Calculated properties

ilmenite-type MgGeO₃ (R-3, rhombohedral), Ru_Ge defect, 1 out of 8 by DD-r2SCANH (remark: doubtful) → calculated largest spacing between adjacent energy levels near the Fermi level 3.859 eV; vs lab value: undoped MgGeO3 (Pbca): optical gap = 5.68 eV (polycrystal, 295 K, diffuse reflectance)
Hg₃SSe₂ (Cc, monoclinic) by LDA → calculated bandgap 0.00 eV
MoRuAl₄ (010) surface (Cmmm, orthorhombic), 4.2 Å slab by LDA (VWN) (remark: doubtful: it includes the strain energy of another functional's geometry) → surface formation energy 1.41 J m-2
SrHN (110) surface (I4mm, tetragonal), 15.9 Å slab by rev-vdW-DF2 (remark: doubtful: it includes the strain energy of another functional's geometry) → surface formation energy 0.33 J m-2